DFT results

## ordered Mg0.5Cd0.5Sn0.5Ge0.5O3 (space group R3, rhombohedral), under biaxial strain of +3% in the (0001) plane, other dimensions fixed
r2SCAN results
mean nearest-neighbor separation: 2.012 Å
shortest bond length from O to its first coordination sphere: 1.928 Å
distance from O to its farthest first-shell neighbor: 2.129 Å

## Ge (space group Cmcm)
Tersoff (force field) results
remark: without LO-TO splitting
highest-frequency Γ mode without LO–TO splitting: 319 cm^-1
experimental value: Ge (Fd-3m): highest zone-centre phonon = 300 cm⁻¹ (at room temperature, by Raman spectroscopy, on intrinsic Ge)